According to r2SCAN, LaVS4 (I41/a) has a density of 3.702 g/cm³, a mean nearest-neighbour (NN) spacing of 2.291 Å, a unit-cell parameter a of 6.240 Å, a unit-cell parameter c of 14.66 Å and a mean distance between the S site and its first-shell neighbors of 2.154 Å. According to r2SCAN, AgCd2GaO4 (C2) has a density of 6.435 g/cm³ and a mean nearest-neighbour (NN) spacing of 2.006 Å. At the HSE06+D3 level, NaHTe (P4/nmm) shows a density of 3.154 g/cm³, a mean nearest-neighbour (NN) spacing of 2.160 Å, a unit-cell parameter a of 5.943 Å and a mean distance between the Te site and its first-shell neighbors of 1.659 Å. At the r2SCAN level, BiSbTe (Pnma) shows a density of 7.320 g/cm³, a mean nearest-neighbour (NN) spacing of 2.964 Å, a unit-cell parameter a of 8.569 Å, a unit-cell parameter b of 4.270 Å, a unit-cell parameter c of 11.37 Å and an average distance from the Sb site to its 3 nearest neighbors of 2.925 Å. According to r2SCAN, HfZrTa6Ge4 (Amm2) has a density of 12.84 g/cm³, a mean nearest-neighbour (NN) spacing of 2.716 Å, a unit-cell parameter a of 5.421 Å, a unit-cell parameter b of 5.421 Å, a unit-cell parameter c of 14.49 Å and a mean distance between the Ta site and its first-shell neighbors of 2.742 Å. At the r²SCAN+rVV10 level, Si9C7 (P3m1) shows a density of 3.107 g/cm³, a mean nearest-neighbour (NN) spacing of 1.884 Å, a unit-cell parameter a of 2.830 Å, a unit-cell parameter c of 25.96 Å and a mean distance between the Si site and its first-shell neighbors of 2.356 Å. According to r2SCAN, Ir7Sn (Fm-3m) (+0.8% uniaxial strain along [110]) has a density of 20.37 g/cm³, a mean nearest-neighbour (NN) spacing of 2.758 Å, a minimum first-shell distance around Ir of 2.758 Å, a longest center-to-vertex distance in the Ir coordination polyhedron of 2.782 Å and a mean strain normal to the load axis of -0.211 %. According to r2SCAN, Li2LaSi2 (P4/mmm) has a density of 3.353 g/cm³, a mean nearest-neighbour (NN) spacing of 2.672 Å, a unit-cell parameter a of 4.209 Å, a unit-cell parameter c of 5.843 Å and an average distance from the Li site to its 8 nearest neighbors of 2.856 Å. At the HSE06+D3 level, SnSSe (Pmc21) shows a density of 5.068 g/cm³, a mean nearest-neighbour (NN) spacing of 2.607 Å, a unit-cell parameter a of 3.734 Å, a unit-cell parameter b of 6.450 Å and a unit-cell parameter c of 12.50 Å. At the PBEsol level, La4RuMn3 (Pmm2) shows a density of 7.466 g/cm³, a mean nearest-neighbour (NN) spacing of 2.639 Å, a unit-cell parameter a of 3.550 Å, a unit-cell parameter b of 4.479 Å, a unit-cell parameter c of 11.49 Å and an average distance from the Mn site to its 9 nearest neighbors of 2.928 Å. At the r2SCAN level, InAl4P4N (Imm2) shows a density of 3.132 g/cm³, a mean nearest-neighbour (NN) spacing of 2.272 Å, a unit-cell parameter a of 3.749 Å, a unit-cell parameter b of 3.842 Å, a unit-cell parameter c of 26.55 Å and an average distance from the N site to its 4 nearest neighbors of 2.142 Å. At the r2SCAN level, TaNi3 (P63/mmc) shows a density of 12.37 g/cm³, a mean nearest-neighbour (NN) spacing of 2.500 Å, a unit-cell parameter a of 5.087 Å, a unit-cell parameter c of 4.277 Å and an average distance from the Ni site to its 12 nearest neighbors of 2.566 Å. At the HSE06 level, Mg2HgZnSeTe3 (P1) shows a density of 5.179 g/cm³, a mean nearest-neighbour (NN) spacing of 2.634 Å, a unit-cell parameter a of 7.704 Å, a unit-cell parameter b of 7.721 Å and a unit-cell parameter c of 8.895 Å. At the rVV10 level, CrBr2 (chromium(II) bromide) (C2/m) shows a density of 4.374 g/cm³, a mean nearest-neighbour (NN) spacing of 2.552 Å, a unit-cell parameter a of 7.130 Å, a unit-cell parameter b of 3.663 Å, a unit-cell parameter c of 6.187 Å and a conventional-cell β of 95.61 deg. Experiment gives it a density of 4.356 g/cm³ and a = 7.114, b = 3.649, c = 6.217 Å (on the paper's own axes). According to PBEsol, ScCo2TaO6 (R3) (remark: doubtful: the cells may be in different spin or electronic states, so their differences needn't come from the stated change) has a density of 7.095 g/cm³, a mean nearest-neighbour (NN) spacing of 1.967 Å, a unit-cell parameter a of 5.010 Å, a unit-cell parameter c of 14.21 Å and an average distance from the Co site to its 6 nearest neighbors of 2.028 Å. At the r2SCAN level, Hf2WRu3Si3 (Amm2) shows a density of 11.47 g/cm³, a mean nearest-neighbour (NN) spacing of 2.519 Å, a unit-cell parameter a of 3.695 Å, a unit-cell parameter b of 10.95 Å, a unit-cell parameter c of 6.646 Å and an average distance from the Hf site to its 11 nearest neighbors of 2.838 Å.